L12 LaPd3 in Pm-3m was studied in PET-MAD-S 1.6 (machine-learned potential), where its volume equals 18.5 Å³/atom. As measured, it has a volume of 18.98 Å³/atom (diffraction).
Within PBE, cubic TlCl in No. 225 is found to have a volume of 34.8 Å³/atom. In the lab, TlCl (Pm-3m) shows a volume of 29.68 Å³/atom (diffraction).
hexagonal AuInTe2 in No. 187 was studied in LDA, where its lattice constant a equals 4.609 Å, its lattice constant c equals 21.33 Å, its density equals 7.200 g/cm³, its mean distance to the nearest neighbour equals 2.756 Å, its shortest distance from Au to its first shell of neighbours equals 2.661 Å and its longest distance from Au to its first shell of neighbours equals 2.887 Å.
Within PBE, Cd2BiTaO6 in R-3 (-1% biaxial strain in the (0001) plane) is found to have an energy relative to the unstrained cell of 2.639 meV/atom and a mean in-plane stress, positive in tension of -2.819 GPa.
Within r2SCAN, a 2D slab of Hf3SSe3Te2 is found to have an ionization energy of 5.14 eV.
Within PBE+D3(BJ), 3R-InSe ([0001] axis strained uniaxially by -1%) is found to have a lowest optical phonon at the zone centre (negative if imaginary) of 39.54 cm⁻¹.
monoclinic Ga2Al2N2AsP in No. 3 ((001) plane strained biaxially by +1%) was studied in r2SCAN, where its lattice constant a equals 5.033 Å, its lattice constant b equals 5.036 Å, its lattice constant c equals 4.973 Å, its density equals 4.313 g/cm³, its mean distance to the nearest neighbour equals 2.090 Å and its shortest distance from P to its first shell of neighbours equals 2.305 Å.
hexagonal Hf5ZrN6 in No. 187 (pressurized to 16 GPa) was studied in r2SCAN, where its change in volume equals -4.985 %.
trigonal HfZrSe2Te2 in No. 164 ((0001) plane strained biaxially by +3%) was studied in r²SCAN+D3(BJ), where its strain normal to the (0001) plane equals -1.516 %.
Ca2Tl3VO6 in Fddd was studied in PBE+U, where its volume equals 15.6 Å³/atom.
rhombohedral AlCu in No. 166 (+2.4% strain along the [0001] axis, no transverse cell relaxation) was studied in PBEsol, where its mean distance to the nearest neighbour equals 2.620 Å, its shortest distance from Al to its first shell of neighbours equals 2.620 Å and its longest distance from Al to its first shell of neighbours equals 2.750 Å.
Within PBE, GaP (remark: without LO-TO splitting) is found to have a highest zone-center phonon frequency of 344 cm-1. In experiments on it, the highest zone-centre phonon is 366 cm⁻¹ (300 K, infrared reflectivity).
H4NF in P63mc (+1% biaxial strain in the (0001) plane) was studied in PBEsol, where its mean electron effective mass equals 0.55 m_e.
cubic perovskite SrZrO3 was studied in PBEsol, where its mean electron effective mass equals 0.49 m_e.
A 2D slab of Sb2OS2 (uniaxial ΔL/L0 = +2.4% along the in-plane direction orthogonal to a shortest lattice vector) was studied in r2SCAN, where its electron affinity equals 3.30 eV.
orthorhombic LaSbO4 in No. 36 was studied in LDA, where its calculated smallest direct gap equals 2.628 eV.
Within PBEsol, rhombohedral YNiO3 in No. 167 is found to have a density of 6.396 g/cm³, a mean distance to the nearest neighbour of 1.971 Å, a lattice constant a of 5.356 Å, a lattice constant c of 12.26 Å and a mean distance from the Y site to its 9 nearest neighbours of 2.477 Å.
Within PBE+U, monoclinic LiCo2VO6 in No. 12 is found to have a largest spin moment on one atom of 0.000 μB.
Within PET-MAD-S 1.6 (machine-learned potential), orthorhombic TiSiO4 in No. 65 is found to have a bulk modulus of 255 GPa.
Within rSCAN, rhombohedral YSc2In2N5 in No. 160 (remark: doubtful: it includes the strain energy of another functional's geometry) is found to have a formation energy of -1.24 eV/atom.
tetragonal GeSc2Se2Te2 in No. 119 was studied in SevenNet-l3i5 (machine-learned potential), where its volume equals 26.4 Å³/atom.
Within r²SCAN+rVV10, trigonal TiS2 in No. 164 is found to have a formation energy of -1.60 eV/atom. As measured, it has a formation enthalpy of -400.8 kJ/mol (298.15 K).
monoclinic SiSn in No. 8 was studied in GFN1-xTB (tight binding), where its volume equals 27.0 Å³/atom.
rhombohedral RbKSn2O3 in No. 166 ((0001) plane strained biaxially by -0.5%) was studied in PBEsol, where its lowest optical phonon at the zone centre (negative if imaginary) equals -57.97 cm⁻¹.
MgCd2S3 in P3m1 was studied in r²SCAN+D4, where its volume equals 24.2 Å³/atom.
Within PBE+U, TlNiO2F2 in P21/m is found to have a largest spin moment on one atom of 1.410 μB.
monoclinic Y2TaPO8 in No. 8 was studied in MACE-MPA-0 (machine-learned potential), where its lowest optical phonon at the zone centre (negative if imaginary) equals -445.4 cm⁻¹.
Within GW (G₀W₀@PBE), GeBiSb3Te7 in P3m1 (remark: doubtful: the step to a band edge, which was taken from another method's bands, may not hold here) is found to have a calculated smallest direct gap of 0.316 eV.
Within PET-OMat-S (machine-learned potential), rhombohedral Co3PdFe3 in No. 146 is found to have a lowest optical phonon at the zone centre (negative if imaginary) of 122.8 cm⁻¹.
A sheet of MoSeTe was studied in PBEsol (remark: doubtful), where its electron affinity equals 4.18 eV.
orthorhombic Hf2TiVN4 in No. 65 was studied in SCAN (remark: doubtful), where its density of states within about 0.2 eV of the Fermi level equals 0.264 states/eV per atom, its spin polarisation near the Fermi level equals -52.57 % and its largest spin moment on one atom equals 2.100 μB.
rhombohedral PtNi in No. 166 (lattice fixed to that of PtCu) was studied in PBE, where its density of states within about 0.2 eV of the Fermi level equals 1.456 states/eV per atom, its mean Fermi velocity equals 3.328 10⁵ m/s, its spin polarisation near the Fermi level equals -66.33 % and its largest spin moment on one atom equals 0.800 μB. In experiments on unstrained Ni0.5Pt0.5 (alloy, Fm-3m), the ordered moment is 0.28 μB (for Ni, magnetic diffuse neutron scattering).